Calculated properties

Crystal  Symmetry  Case  Method  Remark  Refr. index  Optical anisotropy Δn  measured
BaY2ZnO5  Pnma  -  DFT-r2SCAN  of the electrons alone, at long wavelengths  2.04  0.0205  -
rock-salt CsF  -  structure relaxed at the r²SCAN level  DFT-PBEsol  on the structure from r²SCAN, of the electrons alone, at long wavelengths  1.54  0.000  refractive index = 1.474 (cubic, at 750 nm)
rhombohedral AlNdO3  R-3c  based on the r²SCAN-rVV10 crystal structure  DFT-r2SCAN  of the electrons alone, at long wavelengths  2.06  0.0269  -
dolomite CaMgC2O6  -  -  DFT-PBE  of the electrons alone, at long wavelengths  1.66  0.187  refractive index = 1.61 (dolomite, powder, mean index), size of the birefringence = 0.179 (dolomite, at 589 nm)
beta-CdP2  P43212  -  revPBE+D3  of the electrons alone, at long wavelengths  3.11  0.0802  refractive index = 3.281 (single crystal, at 632.8 nm, along c, 293 K)
hexagonal InYO3  P6_3cm  -  r2SCANh  of the electrons alone, at long wavelengths  1.96  0.0262  -
β-GaLiO2  -  structure relaxed at the r²SCAN level  r2SCAN with independent particles and G0W0's gap, at 589 nm  -  1.69  0.0107  refractive index = 1.7604 (single crystal, at 660 nm, greatest principal value)
CdGeP2 chalcopyrite  -  -  revPBE  of the electrons alone, at long wavelengths  3.59  0.0806  refractive index = 3.15 (chalcopyrite, at 10600 nm), size of the birefringence = 0.0135 (at 2100 nm, optically positive, prism)
geikielite (MgTiO3)  R-3  -  PBE0  of the electrons alone, at long wavelengths  2.02  0.229  refractive index = 2.19 (geikielite (hexagonal), mean index)
NaCl  -  geometry optimized at the r²SCAN-D4 level  DFT-r2SCAN  of the electrons alone, at long wavelengths  1.56  0.000  refractive index = 1.5443 (halite, at 589 nm, 291 K)
X2-Y2SiO5  -  -  DFT-HSE06  of the electrons alone, at long wavelengths  1.77  0.0216  refractive index = 1.8 (monoclinic C, single crystal)
rock-salt RbCl  Fm-3m  -  r2SCAN+D3  of the electrons alone, at long wavelengths  1.51  0.000  refractive index = 1.4903 (rock-salt, at 656 nm)
rock-salt BaO  Fm-3m  -  PBE0  of the electrons alone, at long wavelengths  1.91  0.000  refractive index = 1.98 (rock-salt, at 589 nm)
cubic CaF2  Fm-3m  -  DFT-PBEsol  of the electrons alone, at long wavelengths  1.52  0.000  refractive index = 1.4 (average value); CaF2 (Fm-3m): size of the birefringence = 0.0025 (evaporated film, from columnar microstructure, optic axis normal to film)
tetragonal spinel LiZnNbO4  P4322  -  HSEsol  of the electrons alone, at long wavelengths  1.99  0.0301  -
monoclinic WNiO4  P2/c  -  PBE+U  of the electrons alone, at long wavelengths  2.28  0.152  -